| Compound | Space group | System | Method | Theoretical band gap [eV] | measured |
|---|---|---|---|---|---|
| Ti<sub>3</sub>CN<sub>2</sub> | #65 | (010) surface plane, 6.4 Å thick film | rev-vdW-DF2 | 0.00 | - |
| Ga<sub>3</sub>As<sub>2</sub>Sb | #44 | (100) surface plane, 6.2 Å thick film | PBE0@PBE | 1.36 | - |
| GdAgS<sub>2</sub> | #160 | - | DFT-PBE | 0.29 | - |
| cubic BaSnO<sub>3</sub> | #221 | - | HSEsol | 2.47 | band gap 2.99 eV (cubic perovskite, single crystal, 297 K, indirect, optical transmission) |
| AlN | - | (110) film, about 11 Å thick, with Sc for the outermost Al | hybrid DFT (HSE06) | 2.36 | - |
| WMo<sub>2</sub> | - | (110)-oriented film, around 9 angstroms thick, outermost molybdenum swapped out for rhenium | r2SCAN+SOC | 0.00 | - |
| ZrVSi<sub>2</sub> | #31 | (100) surface plane, 5.5 Å thick film | DFT (LDA) | 0.00 | - |
| SnSi<sub>7</sub> | #25 | - | revPBE | 0.33 | - |
| BiSbS<sub>3</sub> | #160 | - | hybrid DFT (HSE06) | 0.82 | - |
| CdCl<sub>2</sub> | #166 | 2D sheet, 3L | DFT (LDA) | 3.37 | bulk CdCl2 (R-3m): band gap 6.4 eV (single crystal, near-normal-incidence reflectance) |
| ZrVH<sub>4</sub> | #166 | - | LAK | 0.00 | - |
| CuPt-ordered InGaSb<sub>2</sub> | - | - | AM05 | 0.00 | Ga0.5In0.5Sb (alloy, F-43m): band gap 0.34 eV |
| orthorhombic InS | - | - | PBEsol0 | 2.10 | band gap 1.9 eV (single crystal, 300 K, optical measurements) |
| Al<sub>2</sub>Cu | #164 | (10-10) surface plane, 4.9 Å thick film | DFT-PBE | 0.00 | bulk Al2Cu (Al2Cu type, I4/mcm): band gap 0 eV (a metal, no gap) |
| Nb4S3Se4Te | Cm | - | r2SCAN+D3(BJ) | 0.00 | - |
| LiF | - | (001)-oriented film, around 10 angstroms thick, outermost lithium swapped out for sodium | HSE06@PBE | 7.51 | - |